DFT results

trigonal BrMgO<sub>6</sub>Tl in P-31m, #162 / SCAN / theoretical VBM–CBM gap: 0.00 eV
cubic perovskite SrFeO3 in Pm-3m, +2% biaxial strain in the (001) plane / HSE06 / theoretical VBM–CBM gap: 0.00 eV; vs experiment: SrFeO3 (Pm-3m): band gap 0.0 eV (film, ellipsometry)
monoclinic In<sub>3</sub>Pd<sub>4</sub>Sn<sub>3</sub> in Pm, #6 / HSE06 / theoretical VBM–CBM gap: 0.00 eV
MgBi2O6 in P-31m / HSE06 / theoretical VBM–CBM gap: 1.75 eV; vs experiment: MgBi2O6 (P42/mnm): optical gap 1.8 eV (diffuse reflectance)